Rb2NiTe2 in Immm
functional: PBE
remark: without LO-TO splitting
highest zone-center phonon: 228 cm⁻¹

TaMo2N3 in P-6m2, +2% uniaxial strain along [0001], other dimensions held
functional: PBEsol
mean distance to the nearest neighbour: 2.191 Å
shortest distance from N to its first shell of neighbours: 2.173 Å
longest distance from N to its first shell of neighbours: 2.228 Å

Zr2HF in P-4m2, at 6 GPa
functional: PBE
density of states within about 0.2 eV of the Fermi level: 0.439 states/eV per atom
mean Fermi velocity: 3.370 10⁵ m/s

WSeTe, freestanding sheet, +1.6% biaxial strain in its plane
functional: HSE06@PBE
remark: doubtful
electron affinity: 3.77 eV

Pb2CdWO6 in Imm2
functional: SevenNet-0 (machine-learned potential)
remark: without LO-TO splitting
highest zone-center phonon: 790 cm⁻¹

Ge5SiN8 in Pm
functional: HSE06@PBE
calculated band gap: 3.73 eV

RuNiCuAl in P4mm
functional: PBEsol
volume: 12.0 Å³ per atom

BeCd3S2Se2 in P3m1, -0.5% biaxial strain in the (11-20) plane
functional: PBEsol
calculated band gap: 0.85 eV

NiI2, sheet
functional: HSE06
magnetic moment: 0.67 μB per atom

MoS2, freestanding sheet, +0.8% biaxial strain in its plane
functional: PET-OMAD-S (machine-learned potential)
lowest optical phonon at the zone centre (negative if imaginary): 261.6 cm⁻¹

In2SeS in P-6m2
functional: LDA
remark: doubtful: it includes the strain energy of another functional's geometry
formation energy: -0.52 eV per atom

Mn5Si3-type Ta5Si3
functional: PBEsol
volume: 15.7 Å³ per atom
lab value: Ta5Si3 (I4/mcm): volume 15.76 Å³/atom (diffraction)

α-Sn, -1.6% uniaxial strain along [001]
functional: PW91
calculated band gap: 0.00 eV
lab value: unstrained Sn (α, Fd-3m): band gap 0.0 eV (300 K)

Ga2B3N4Sb in R3m
functional: PBE+D3(BJ)
volume: 10.1 Å³ per atom

Fe2Co2PtNi in Amm2, -1.2% biaxial strain in the (010) plane
functional: PBEsol
lattice constant a: 3.470 Å
lattice constant b: 3.697 Å
lattice constant c: 10.71 Å
density: 11.68 g/cm³
mean distance to the nearest neighbour: 2.467 Å
shortest distance from Fe to its first shell of neighbours: 2.439 Å

MnZn in Pm-3m
functional: PBE
density of states within about 0.2 eV of the Fermi level: 0.561 states/eV per atom
mean Fermi velocity: 3.225 10⁵ m/s
spin polarisation near the Fermi level: -4.03 %
largest spin moment on one atom: 2.947 μB
lab value: Mn0.50Zn0.50 (alloy, β1, CsCl type, Pm-3m): ordered moment 3.4 μB (for Mn, canted, total Mn moment, neutron diffraction)

Ba2SrTi3O9 in Amm2, -1% biaxial strain in the (001) plane
functional: PBE
remark: doubtful
hole mass (harmonic mean over directions): 1.129 m_e

Sn2SSe, freestanding sheet
functional: PET-OMat-S (machine-learned potential)
lowest optical phonon at the zone centre (negative if imaginary): 51.65 cm⁻¹

Ag2S in P63/mmc
functional: SevenNet-l3i5 (machine-learned potential)
volume: 18.3 Å³ per atom
lab value: Ag2S (P21/c): volume 18.95 Å³/atom (diffraction)

NbMo3N4 in C2/m, -1% biaxial strain in the (010) plane
functional: PBE
longest distance from Mo to its first shell of neighbours: 2.208 Å
strain normal to the (010) plane: 0.820 %

NiAs2 in C2/c, +1% uniaxial strain along [001]
functional: PBEsol
lowest optical phonon at the zone centre (negative if imaginary): 37.86 cm⁻¹

Au2ZnSnO4 in P-3m1
functional: BLYP
density of states within about 0.2 eV of the Fermi level: 0.608 states/eV per atom

CsNaMnF6 in F-43m
functional: PBEsol
remark: doubtful
electron effective mass: 8.62 electron masses

Na7Co3V2O12 in C2
functional: r2SCAN
magnetic moment: 0.08 μB per atom

SrAlSn in P-6m2
functional: r2SCAN
remark: without LO-TO splitting
highest zone-center phonon: 325 cm⁻¹

NbTaCSi in P4/mmm
functional: LDA (VWN)
density of states within about 0.2 eV of the Fermi level: 0.517 states/eV per atom
mean Fermi velocity: 5.928 10⁵ m/s

BiSbCl3I3 in P3
functional: PBE+D3(BJ)
calculated band gap: 2.18 eV

LiZrNbCo in Pmm2
functional: PBE
density of states within about 0.2 eV of the Fermi level: 0.972 states/eV per atom

SmCo4Sb6 in I-42m
functional: PBE
formation energy: -0.16 eV per atom

CoNi2Ge6 in Immm
functional: PBEsol
density: 7.579 g/cm³
mean distance to the nearest neighbour: 2.430 Å
lattice constant a: 3.992 Å
lattice constant b: 5.630 Å
lattice constant c: 11.93 Å
mean distance from the Ge site to its 4 nearest neighbours: 2.440 Å

alpha-MoSi2 in I4/mmm
functional: SCAN
calculated band gap: 0.00 eV

Sr2Ti2Ir4Ga in C2/m
functional: PBE
density: 9.482 g/cm³
mean distance to the nearest neighbour: 2.634 Å
lattice constant a: 11.85 Å
lattice constant b: 4.120 Å
lattice constant c: 9.892 Å
β of the conventional cell: 126.4 °